Computed values

## bismuth orthoarsenate (BiAsO4) [I4_1/amd, tetragonal]
r²SCAN results
formation enthalpy: -1.4 eV per atom
experiment: BiAsO4 (phase not stated): formation enthalpy = -795.21 kJ/mol (298.15 K)

## Cd2Rb2O3 [C2/m, monoclinic]
HSE results
computed band gap E_g: 2.1 eV

## AlTlPd2K(0 0 1) surface [I4/mmm, tetragonal]
r²SCAN+rVV10 results
surface energy σ: 0.1 J m⁻²

## Hg4BiS2Cl5 [P2_1, monoclinic]
HSE06+D3 results
computed smallest valence-to-conduction band separation at the same k-point: 3.34 eV
volumetric mass density: 6.25 g/cm³
decomposition energy ΔE_d (compound minus competing phases): -1 meV per atom
experiment: band gap = 2.52 eV (powder, diffuse reflectance)